First-principles data

Li3Ag4Fe2Cr3O16 (#8); r²SCAN+U; largest atomic moment 3.79 μB; magnetisation 0.04 T; lead of parallel spins over the best other order -167.8 meV per magnetic atom
MgNiP2O7 (#1); hybrid DFT (HSE06) (remark: the magnetic order is undecided); largest atomic moment 1.74 μB; magnetisation 0.00 T; lead of parallel spins over the best other order -1 meV per magnetic atom
CaMnAlF7 (#10); r²SCAN+U; largest atomic moment 4.19 μB; magnetisation 0.00 T; lead of parallel spins over the best other order -2 meV per magnetic atom
Y2Cu12MgO16 (#202); r²SCAN+U; largest atomic moment 0.60 μB; magnetisation 0.00 T; lead of parallel spins over the best other order -63 meV per magnetic atom
TaMn11Ga3Sn (#221); DFT (r2SCAN); largest atomic moment 3.96 μB; magnetisation 0.77 T; size of the spin polarisation at Fermi level 6 %; lead of parallel spins over the best other order -211 meV per magnetic atom
MgNiPt2O6 (#146); r²SCAN+U (remark: the magnetic order is undecided); largest atomic moment 1.68 μB; magnetisation 0.22 T; lead of parallel spins over the best other order 0.0 meV per magnetic atom
CrSbSe4 (#12); r²SCAN+rVV10 (remark: the magnetic order is undecided); largest atomic moment 2.81 μB; magnetisation 0.23 T; size of the spin polarisation at Fermi level 9 %; lead of parallel spins over the best other order -1 meV per magnetic atom
2H-VS2; r²SCAN+rVV10; largest atomic moment 0.92 μB; magnetisation 0.00 T; lead of parallel spins over the best other order -1 meV per magnetic atom
CaMgN (#12); DFT (r2SCAN); largest atomic moment 0.01 μB; magnetisation 0.02 T; size of the spin polarisation at Fermi level 6 %
Ti10GeSi5 (#97); DFT (r2SCAN); largest atomic moment 0.31 μB; magnetisation 0.00 T; size of the spin polarisation at Fermi level 0.00 %; lead of parallel spins over the best other order -10 meV per magnetic atom
Zn2VO4 (#74); r²SCAN+U; largest atomic moment 0.80 μB; magnetisation 0.00 T; lead of parallel spins over the best other order -7 meV per magnetic atom
La3Mo4O12 (P1); r²SCAN+U; largest atomic moment 1.61 μB; magnetisation 0.00 T; lead of parallel spins over the best other order -55 meV per magnetic atom
V2CrMnSi (#8); DFT (r2SCAN); largest atomic moment 2.84 μB; magnetisation 0.00 T; size of the spin polarisation at Fermi level 0.00 %; lead of parallel spins over the best other order -135 meV per magnetic atom
Cr3Ni2N (#213); DFT (r2SCAN); largest atomic moment 2.22 μB; magnetisation 0.00 T; size of the spin polarisation at Fermi level 0.00 %; lead of parallel spins over the best other order -206 meV per magnetic atom
VO2 (#87); r²SCAN+U; largest atomic moment 0.80 μB; magnetisation 0.32 T; lead of parallel spins over the best other order 8 meV per magnetic atom
MnIr2Se4 (#10); DFT (r2SCAN); largest atomic moment 4.02 μB; magnetisation 0.00 T; lead of parallel spins over the best other order -93 meV per magnetic atom
ScZr2Te2 (#107); r²SCAN+rVV10; largest atomic moment 0.75 μB; magnetisation 0.00 T; size of the spin polarisation at Fermi level 0.00 %; lead of parallel spins over the best other order -51 meV per magnetic atom
NbF4 (I4/mmm); r²SCAN+rVV10; largest atomic moment 0.41 μB; magnetisation 0.00 T; lead of parallel spins over the best other order -95 meV per magnetic atom
MnFeAl4N6 (#160); DFT (PBEsol) (remark: the magnetic order is undecided); largest atomic moment 1.35 μB; magnetisation 0.13 T; size of the spin polarisation at Fermi level 31 %; lead of parallel spins over the best other order 0.0 meV per magnetic atom
MnFeO2 (P-4m2); r²SCAN+U; largest atomic moment 4.03 μB; magnetisation 0.23 T; lead of parallel spins over the best other order -155 meV per magnetic atom
Be2CrTe3 (#10); DFT (r2SCAN); largest atomic moment 3.70 μB; magnetisation 0.00 T; lead of parallel spins over the best other order -15.7 meV per magnetic atom
Chevrel-phase YbMo6S8; DFT (r2SCAN) (remark: the magnetic order is undecided); largest atomic moment 0.36 μB; magnetisation 0.02 T; size of the spin polarisation at Fermi level 42 %; lead of parallel spins over the best other order 1 meV per magnetic atom; vs measured: ordered moment 1.7 μB (Chevrel phase, for Yb, on Yb3+ ions only, about half of the Yb, Mössbauer spectroscopy)
LiMnAu (#129); DFT (r2SCAN); largest atomic moment 4.02 μB; magnetisation 0.00 T; size of the spin polarisation at Fermi level 0.00 %; lead of parallel spins over the best other order -213 meV per magnetic atom
Sc4MgO (#15); DFT (r2SCAN) (remark: the magnetic order is undecided); largest atomic moment 0.17 μB; magnetisation 0.18 T; size of the spin polarisation at Fermi level 26 %; lead of parallel spins over the best other order 2 meV per magnetic atom
NaLiMnTe2 (#156); r²SCAN+rVV10; largest atomic moment 4.34 μB; magnetisation 0.00 T; lead of parallel spins over the best other order -55 meV per magnetic atom
Cr2BeSi3 (#151); DFT (r2SCAN); largest atomic moment 1.01 μB; magnetisation 0.27 T; size of the spin polarisation at Fermi level 14 %; lead of parallel spins over the best other order 12 meV per magnetic atom
La3Mg (#194); DFT (r2SCAN) (remark: the magnetic order is undecided); largest atomic moment 0.09 μB; magnetisation 0.04 T; size of the spin polarisation at Fermi level 12 %; lead of parallel spins over the best other order 2 meV per magnetic atom
CoPtSi (#216); DFT (r2SCAN); largest atomic moment 0.96 μB; magnetisation 0.00 T; size of the spin polarisation at Fermi level 0.00 %; lead of parallel spins over the best other order -19 meV per magnetic atom
Cu3Nb2O8 (#2); r²SCAN+U; largest atomic moment 0.71 μB; magnetisation 0.00 T; lead of parallel spins over the best other order -7 meV per magnetic atom; vs measured: ordered moment 0.69 μB (triclinic, polar helicoidal magnetic phase, powder, for Cu, 1.6 K)
Hf2Co2SnSb (#122); DFT (r2SCAN) (remark: the magnetic order is undecided); largest atomic moment 0.49 μB; magnetisation 0.00 T; size of the spin polarisation at Fermi level 0.00 %; lead of parallel spins over the best other order -4 meV per magnetic atom
NaNi4O5 (#166); DFT (r2SCAN); largest atomic moment 1.56 μB; magnetisation 0.00 T; size of the spin polarisation at Fermi level 0.00 %; lead of parallel spins over the best other order -57 meV per magnetic atom
Gd2GeO5 (#14); DFT (r2SCAN) (remark: the magnetic order is undecided); largest atomic moment 6.86 μB; magnetisation 0.00 T; lead of parallel spins over the best other order -2 meV per magnetic atom